DFT results

We ran AM05 on palmierite-type K2PbMo2O8 (in the Tl2PbMo2O8 lattice) (remark: doubtful) and found that its average electron effective mass is 1.50 m0. We ran r2SCAN meta-GGA on ScP in P6_3/mmc, no. 194 (wurtzite input cell) and found that its E_f is -1.47 eV/atom. In experiments on ScP (Fm-3m), the formation enthalpy is -1.78 eV/atom (298 K, Knudsen effusion at 1767-2209 K). When Na3VTe4 in R3m, no. 160 is calculated with DFT (PBEsol), the bulk modulus B_0 is 21 GPa. We ran DFT (PBEsol) on NpPt in Cmcm, no. 63 and found that its magnetic moment is 1.95 μB/atom. When KNp2Se6 in Immm, no. 71 is calculated with DFT (PBEsol), the lattice constant a is 3.992 angstrom, the b lattice parameter is 5.410 angstrom, the c-axis length is 21.41 angstrom, the mass per unit volume is 7.088 g/cm^3 and the average nearest-neighbor distance ⟨d_NN⟩ is 2.814 angstrom. Measurements on KNp2Se6 (Immm) find a = 4.038, b = 5.525, c = 21.558 Å (296 K, diffraction, on the paper's own axes). We ran PET-OMat-S (machine-learned potential) on ordered ScSi1.25Ge0.75 in Cm, no. 8 and found that its bulk modulus B_0 is 87 GPa. We ran r2SCAN meta-GGA on Ti4PbSiN2 in P-6m2, no. 187 and found that its mass per unit volume is 6.885 g/cm^3, its average nearest-neighbor distance ⟨d_NN⟩ is 2.281 angstrom, its lattice constant a is 3.100 angstrom, its c-axis length is 13.18 angstrom and its average distance from the Pb site to its 12 nearest neighbors is 3.051 angstrom. When ordered CdSe0.25Te0.25S0.5 in Amm2, no. 38 (+0.8% (100) biaxial strain) is calculated with r2SCAN meta-GGA, the lattice constant a is 4.299 angstrom, the b lattice parameter is 8.731 angstrom, the c-axis length is 12.29 angstrom, the mass per unit volume is 5.186 g/cm^3, the average nearest-neighbor distance ⟨d_NN⟩ is 2.615 angstrom and the minimum first-shell distance around Se is 2.671 angstrom.